Calculated properties

According to r2SCAN meta-GGA, MgCoB4 (P6/mmm, hexagonal) has a net spin moment of 0.00 μ_B/atom.

According to r2SCAN meta-GGA, CuZnAuSiTe4(1 0 1) (I-4, tetragonal) has a surface energy of 0.26 J/m^2.

According to r2SCAN+rVV10, Rb2HfTe2F (P-3m1) has a transparency bandwidth above the lowest plasmon energy of 0.00 eV, a width of the photon-energy range with indefinite permittivity of 0.83 eV, a chroma of 12, a L* value of 54, a CIELAB red–green component of 5 and a yellowness (b*) of 11.

At the HSE06 with spin-orbit coupling where it matters, over all directions level, ScAlCO (P63mc) shows an electron effective mass m* of 0.60 mₑ.

According to r2SCAN meta-GGA, V5C2 (C2/c, monoclinic) has a r2SCAN plasma frequency of 2.12 eV, a r2SCAN resistivity of a square wire of width 8 nm at 300 K of 67.7 micro-ohm cm, a r2SCAN electron-phonon resistivity at 77 K in the Ziman approximation of 6.89 micro-ohm cm, a Drude relaxation time at 300 K (r2SCAN) of 14.6 fs, a relative temperature coefficient of the electron-phonon resistivity, d(ln ρ)/dT, at 300 K of 0.411 % per K and a resistivity anisotropy ρ_max/ρ_min (r2SCAN) of 2.68.

At the r2SCAN meta-GGA level, TiMnCoGe (F-43m, cubic) shows a density ρ of 8.11 g/cc and an atomisation energy per atom of 4.45 eV atom⁻¹.

At the r2SCAN meta-GGA level, Ga3Al3O8(2 0 -1) (Cm, monoclinic) shows a surface energy of 0.93 J/m^2.

At the r2SCAN meta-GGA level, Li2HfWN4 (Pc) shows an E_form of -1.14 eV atom⁻¹.

At the r2SCAN meta-GGA level, ThMn3NiP12 (R-3, rhombohedral) shows an E_form of -0.53 eV atom⁻¹.

At the HSE06 hybrid DFT level, Fr2Mg2(SO4)3 (P2_13, cubic) shows an E_form of -1.97 eV atom⁻¹.

At the r2SCAN meta-GGA level, Co5Pt4 (Fm-3m) shows a modulus of rigidity (G) of 83 GPa and an E-modulus of 221 GPa.

At the Boltzmann equation in r2SCAN+rVV10, with Li's mass set to 1 level, Li2BeGe (F-43m) (temperature: 300, mass of: Li, mass: 1.0) shows a Tr(κ_ph)/3 at T = 300 K from the phonon Boltzmann equation at the r2SCAN level, with one atomic species assigned a different mass of 13.54 W/m·K, a largest principal value of the r2SCAN BTE lattice thermal conductivity tensor at 300 K with the mass of one element artificially altered of 13.54 W/m·K, a r2SCAN BTE phonon thermal conductivity κ_ph in the direction of poorest heat conduction at 300 K, with one element assigned a different mass of 13.54 W/m·K, a ratio of κ_ph along the most conductive direction to that along the least conductive at 300 K with one element assigned a different mass (Boltzmann transport, r²SCAN meta-GGA) of 1.00, an isotopically pure average lattice thermal conductivity at 300 K (r2SCAN, BTE, one element's mass changed) of 15.76 W/m·K and a r²SCAN BTE mode-averaged phonon linewidth normalized by frequency at 300 K with mass substitution on one element of 1.45 %.

At the isotropic Eliashberg theory in r2SCAN level, Zr8N7 (Fm-3m, cubic) shows an isotropic Migdal–Eliashberg critical temperature of 8.7 K.

According to r2SCAN meta-GGA, Ag2ZnGeSe4 (I-4, tetragonal) has a density ρ of 5.60 g/cc, a decomposition energy (negative if stable) of -2 meV per atom and an atomisation energy per atom of 3.05 eV atom⁻¹.

At the r2SCAN+U, averaged at 300 K level, Bi2NiMnO6 (C2/c, monoclinic) shows a mean hole effective mass m_h* of 2.22 mₑ.

According to HSE06 hybrid DFT, RbSr10PbSb9 (Iba2) has a theoretical band gap of 0.62 eV.

According to r2SCAN meta-GGA, Zn2AuInTe4(1 0 1) (I-42m, tetragonal) has a surface energy of 0.29 J/m^2.

According to r2SCAN meta-GGA, SrCr2O7 (P2_1/c, monoclinic) (ISPIN = 1) has a theoretical direct band gap of 2.91 eV.

At the r2SCAN meta-GGA level, Ba4MgGe2N6 (Fddd, orthorhombic) shows a density ρ of 5.54 g/cc, a decomposition energy (negative if stable) of -2 meV per atom and an atomisation energy per atom of 4.32 eV atom⁻¹.

According to r2SCAN+rVV10, Ac2CuSbSe5 (Pnma, orthorhombic) has a cell volume per atom of 26.1 Å³/atom.

At the HSE06 hybrid DFT level, PtAs2 (Pa-3, cubic) shows an E_form of -0.65 eV atom⁻¹. Measurements on PtAs2 (Pa-3) find a formation enthalpy of -175.7 kJ/mol (powder, 298 K, torsion effusion decomposition pressures).

According to r2SCAN+U, CuPtO2 (Pmna) has a maximum local magnetic moment of 0.64 Bohr magnetons, a magnetic polarization J of 0.00 T and an E(lowest non-FM order) − E(FM) of -21 meV per magnetic atom.

According to DD-RSH-CAM, wurtzite AlN (P6_3mc, hexagonal) has a theoretical band gap of 6.49 eV. Experimentally, it has a band gap of 6.02 eV (298 K, direct).

At the HSE06 hybrid DFT level, AlHf6O9N3 (R3, rhombohedral) (temperature: 300) shows a largest principal value of the lattice thermal conductivity tensor at 300 K (HSE06, phonon BTE) of 4.67 W/m·K, a directionally averaged lattice thermal conductivity κ_L of the isotopically pure crystal at 300 K from the HSE06 phonon BTE of 3.42 W/m·K, a proportion of heat-carrying phonon scattering due to 4-phonon interactions at 300 K (Peierls-Boltzmann equation, HSE06 hybrid functional) of 14.0 %, a phonon mean-free-path at a normalised accumulated thermal conductivity of 0.5 at 300 K (Peierls–Boltzmann equation, HSE06) of 33.6 nm, a BTE-calculated a-axis lattice thermal conductivity κ_L at T = 300 K at the HSE06 level of 2.78 W/m·K and a HSE06 phonon thermal conductivity in the b direction at 300 K from Boltzmann transport theory of 2.78 W/m·K.

At the HSE06 hybrid DFT level, CoSb2-type IrN2 shows a theoretical band gap of 1.15 eV.

At the r2SCAN meta-GGA level, IrPtGa3 (P-4c2, tetragonal) shows a modulus of rigidity (G) of 61 GPa and an E-modulus of 162 GPa.

According to HSE06 with spin-orbit coupling, SiSe (Cmcm, orthorhombic) has a HSE06 band gap reduction due to spin-orbit coupling of 0.00 eV.

According to a learned potential, quasi-harmonic to first order, on a structure that the potential relaxed and DFT didn't, Y2WN4 (Pnma, orthorhombic) has a linear thermal expansion coefficient α_c at 300 K calculated with a machine learning interatomic potential of 6.3 ppm/°C.

At the r2SCAN meta-GGA level, CuGaTeSe (Pmm2, orthorhombic) shows an E_form of -0.43 eV atom⁻¹.

According to HSE06 hybrid DFT, NaGa3SnP4 (P3m1, trigonal) (temperature: 300) has a c-axis κ_l at T = 300 K obtained by solving the BTE at the HSE06 level of 1.33 W/m·K.

According to r2SCAN meta-GGA, Mo4RuSi3(4 1 1) (I4/mcm, tetragonal) has a surface energy of 2.44 J/m^2.

At the PBEsol, with the gap widened to HSE06's level, CuPN2 (I-42d) (carriers: holes) shows an ε_∞ (scissor-corrected to the HSE06 gap) of 5.7 and a static relative permittivity ε_r with the bandgap opened to match HSE06 of 10.1.